Q: What does DFT-r2SCAN give for a neutral O vacancy (site 3 of 3) in BaCrSeO6 (space group C2) (27-atom cell)?
A: The computed widest gap near the Fermi level is 0.721 eV and the computed gap between filled and empty levels is 0.721 eV.

Q: What does DFT (LDA) give for a neutral Hf interstitial in MgHfO3 (space group R-3) (40-atom cell)?
A: The computed widest gap near the Fermi level is 3.959 eV and the computed gap between filled and empty levels is 0.000 eV.

Task: estimate the DFT (LDA) result for Pb_In (4-fold site) in InBr₂ (space group Pnna) (1 in 16).
Answer: computed widest gap near the Fermi level 1.393 eV and computed gap between filled and empty levels 0.000 eV

Task: estimate the HISS result for neutral V_Cl in SrInClBr₂ (space group P2₁/m) (30-atom cell) (remark: doubtful: a label or description may not fit the structure that was computed).
Answer: computed widest gap near the Fermi level 2.005 eV, computed gap between filled and empty levels 1.007 eV and largest spin moment on one atom 0.162 μB

Task: estimate the DFT (LDA) result for Cr_Zr in ZrSiO₄ (space group I4₁/amd) (1 in 6).
Answer: computed widest gap near the Fermi level 0.829 eV and computed gap between filled and empty levels 0.000 eV
As measured, undoped ZrSiO4 (I41/amd) has a band gap of 7.1 eV (estimate from synchrotron-excited luminescence spectra).

Q: What does DD-r2SCANH give for Ga_Zn (4-fold site) in CrZnSF₅ (space group P1) (1 in 4)?
A: The computed widest gap near the Fermi level is 3.928 eV, the computed gap between filled and empty levels is 3.928 eV, the net spin moment of the cell is 11 μB and the largest spin moment on one atom is 2.600 μB.

Task: estimate the DD-RSH-CAM result for neutral V_Zn (site 2 of 2) in ordered Mg₀.₄Zn₀.₆S (space group Imm2) (30-atom cell).
Answer: computed widest gap near the Fermi level 3.063 eV, computed gap between filled and empty levels 0.000 eV, net spin moment of the cell 2 μB and largest spin moment on one atom 0.432 μB

Task: estimate the DFT-HSE06 result for Ta substituting for Hf (site 2 of 2) in Hf3Pd4Bi2Sb2 (space group Fmm2) (1 in 9).
Answer: computed widest gap near the Fermi level 0.448 eV and computed gap between filled and empty levels 0.000 eV

Q: What does PBEsol+D3 give for a neutral Cs vacancy in Cs2PbCl6 (space group P-3) (27-atom cell)?
A: The computed widest gap near the Fermi level is 3.913 eV and the computed gap between filled and empty levels is 0.000 eV.

Task: estimate the DFT-HSE06 result for a neutral Y-on-Al antisite in YAlN2 (space group P-4m2) (32-atom cell).
Answer: computed widest gap near the Fermi level 2.041 eV and computed gap between filled and empty levels 2.041 eV

Q: What does DFT-HSE06 give for Au substituting for Al in CuAlTe2 (space group I-42d) (1 in 10)?
A: The computed widest gap near the Fermi level is 1.745 eV.
Experimentally, undoped CuAlTe2 (I-42d) has a band gap of 2.06 eV (approximate).

Task: estimate the HSEsol result for a neutral Ga-on-Si antisite (site 2 of 2) in CuGaSi2O6 (space group R3) (40-atom cell).
Answer: computed widest gap near the Fermi level 1.897 eV, computed gap between filled and empty levels 0.235 eV, net spin moment of the cell 1 μB and largest spin moment on one atom 0.280 μB